HSE06 predicts that Mo₄Ru₆CoNi in #8 (uniaxially strained by -1.5% along [001]) has a computed energy gap of 0.00 eV.

WC predicts that chalcopyrite CuGaTe₂ in #122 has a computed energy gap of 0.24 eV. When it is measured, the band gap is 1.24 eV (chalcopyrite).

HSE06 gives Mo₂PtS₆ in #164 (in the unit cell of Zr₂PtS₆) a computed energy gap of 0.00 eV.

PBEsol gives Cs₄CrS₄ in #121 a computed energy gap of 0.64 eV.

HSE06 gives YPt₄Ag in #216 (in the unit cell of CaPt₄Ag) a computed energy gap of 0.00 eV.

HSE06 gives CdInAsTe in #160 a computed energy gap of 0.38 eV.

HSE06 gives Ti₂Nb₃MoC₄ in #156 a computed energy gap of 0.00 eV.

PBEsol+DMFT gives FeAlSn in I4mm a computed energy gap of 0.00 eV.

M05 predicts that MgZn4S4Te in Imm2 has a computed energy gap of 2.82 eV.

r2SCAN predicts that fergusonite LuNbO4 in C2/c has a computed energy gap of 4.06 eV.

HSE06+D3 predicts that C₄H₁₀Se in #1 (biaxially strained by +1.5% in the (010) plane) has a computed energy gap of 4.80 eV.

HSE06 gives ordered Sn₁.₅Si₀.₅Pb in #156 (in the unit cell of Sn₃Ge₂Si) a computed energy gap of 0.00 eV.

r2SCAN+D3(BJ)-ATM gives C₄H₁₂F₄O₂S₂Sn₂ in #2 a computed energy gap of 4.43 eV.

HSE06 gives ZrVS₂Se₂ in #187 a computed energy gap of 0.00 eV.

HSE06 gives Sn₃Zn₃Se₅Te in #156 a computed energy gap of 0.00 eV.

LDA gives NiCl2 in P21/c a computed energy gap of 0.00 eV. In the lab, NiCl2 (R-3m) shows a band gap of 4.7 eV (single crystal, 100 K, photoconductivity).

TM gives blue gold (AuIn₂) (biaxially strained by +3% in the (110) plane) a computed energy gap of 0.00 eV. In the lab, unstrained AuIn2 (Fm-3m) shows a band gap of 0 eV (a metal, no gap).

PBEsol predicts that Ni5PbSi in P4/mmm has a computed energy gap of 0.00 eV.

HSE06 predicts that ordered Sn₀.₅Ge₀.₅Se₂ in #112 has a computed energy gap of 1.43 eV.

QSGW gives Pb₂SnTiO₆ in #123 a computed energy gap of 3.73 eV.

r2SCAN predicts that ZrAl₆ in #225 has a computed energy gap of 0.00 eV.

WC predicts that CsAuSe2 in P4/mbm (at 1.5 GPa) has a computed energy gap of 0.84 eV.

r2SCAN+D3(BJ) gives Ag₄TeF₂ in #139 a computed energy gap of 1.63 eV.

GW (G₀W₀@r2SCAN) predicts that Ge₆Se₅Te in #12 ([010] axis strained by +1%, remaining dimensions unchanged) (remark: doubtful: the gap is so narrow that the bands may be crossed or inverted) has a computed energy gap of 0.06 eV.